Simulation summary

Calculations on Ir$_{3}$PdGeSi$_{3}$ (Pm) with DFT (PBE) yield a density of electronic states g(E) within roughly 0.2 eV on either side of the Fermi level of 0.229 states/eV per atom.
With DFT (PBE), we obtain for NbWO4 (Cmmm) (+1.2% biaxial strain in the (001) plane) a maximum distance from W to its first-shell neighbors of 2.060 Å and a perpendicular strain ε$_{⊥}$ along the (001) normal of -0.865 %.
Calculations on NiAu (R-3m) (-3% biaxial strain in the (0001) plane) with RPBE yield a net magnetization of 0.21 Bohr magnetons per atom.
Calculations on Al2NP (R3m) with r²SCAN+rVV10 yield a mean atomic volume of 14.9 Å3/atom.
Calculations on KYZr$_{2}$O$_{6}$ (Amm2) with LAK yield an electron effective mass of 1.30 m_e.
Calculations on Zr$_{2}$TiN$_{3}$ (C2/m) (50% unlike-species pairs, C2/m ordering) with r2SCAN meta-GGA (remark: doubtful: it includes the strain energy of another functional's geometry) yield an E$_{f}$ of -1.93 eV per atom.
With DFT-LDA, we obtain for a sheet of Sb$_{2}$O$_{2}$ClBr (uniaxial ΔL/L$_{0}$ = +1.2% along the in-plane direction orthogonal to a shortest lattice vector) an electron effective mass of 0.25 m_e.
Calculations on alpha-silicon nitride (under biaxial strain of +1% in the (0001) plane) with r²SCAN0 yield a calculated E$_{g}$ of 7.07 eV. When unstrained Si3N4 (P31c) is measured, the optical gap is 5.6 eV (powder, diffuse reflectance edge).
Calculations on IrNi$_{3}$Si$_{4}$ (Pm) with GFN1-xTB (tight binding) (remark: doubtful: it relaxed to a cell whose proportions differ from the given one's by over 8%) yield a mean atomic volume of 14.2 Å3/atom.
Calculations on SnSi$_{2}$O$_{6}$ (C222) (lattice parameters set to GeSi$_{2}$O$_{6}$ values) with DFT (PBEsol) yield an electron effective mass of 0.63 m_e.
With AM05, we obtain for sodium iodide (Fm$\bar{3}$m) (remark: without LO-TO splitting) a highest optical phonon frequency at Γ of 103 1/cm. Experimentally, NaI (Fm-3m) has a highest zone-centre phonon of 115 cm⁻¹ (film, far-infrared transmission).
Calculations on AgZnVF6 (P-31c) with PBE+U yield an a of 5.500 Å and a c lattice constant of 9.096 Å.
Calculations on ZnPbF$_{6}$ (P4/mmm) with r²SCAN+rVV10 (remark: doubtful) yield a density of electronic states g(E) within roughly 0.2 eV on either side of the Fermi level of 0.287 states/eV per atom.
Calculations on KNaMgF4 (I4mm) with DFT (PBEsol) yield an E$_{f}$ of -3.06 eV per atom.
Calculations on Ru$_{2}$CoPdSi$_{8}$ (R$\bar{3}$m) with MACE-MPA-0 (machine-learned potential) yield a mean atomic volume of 14.9 Å3/atom.
With revPBE+D3(BJ), we obtain for GaAlN2 (P3m1) (+3% uniaxial strain along [0001]) a mean atomic volume of 11.1 Å3/atom.
With r2SCAN meta-GGA, we obtain for Hf$_{3}$TiO$_{8}$ (P$\bar{4}$m2) a calculated minimum direct energy gap of 2.656 eV.
Calculations on Cd$_{8}$S$_{2}$Se$_{3}$Te$_{3}$ (Pmm2) with DFT (PBE) yield a density of electronic states g(E) within roughly 0.4 eV on either side of the Fermi level of 0.148 states/eV per atom.
Calculations on Ge$_{4}$SnSiN$_{8}$ (R3m) (under biaxial strain of -0.5% in the (0001) plane) with DFT (PBEsol) yield an orientationally averaged effective hole mass (harmonic average) of 0.721 m_e, a strain energy per atom of 1.006 meV atom⁻¹ and a mean in-plane stress (negative in compression) of -2.899 GPa.
With HSE06 hybrid DFT, we obtain for cubic lead hafnate (Pm$\bar{3}$m) a calculated E$_{g}$ of 3.55 eV. As measured, PbHfO3 (perovskite, Pbam) has a band gap of 3.4 eV (optical measurement).
With PBE+D3(BJ), we obtain for PtSSe (P6$_{3}$mc) a D$_{calc}$ of 8.618 g/cm^3 and an average nearest-neighbor distance of 2.445 Å.
With vdW-DF-cx, we obtain for W$_{3}$MoTe$_{8}$ (P$\bar{6}$m2) an electron effective mass of 0.46 m_e.
Calculations on Li$_{2}$NbBiO$_{6}$ (R3) with DFT (PBE) yield an elastic Debye temperature θ$_{D}$ of 274.2 K.
With PBE+U, we obtain for Ba2RuFeO6 (P-3m1) an E$_{f}$ of -2.33 eV per atom.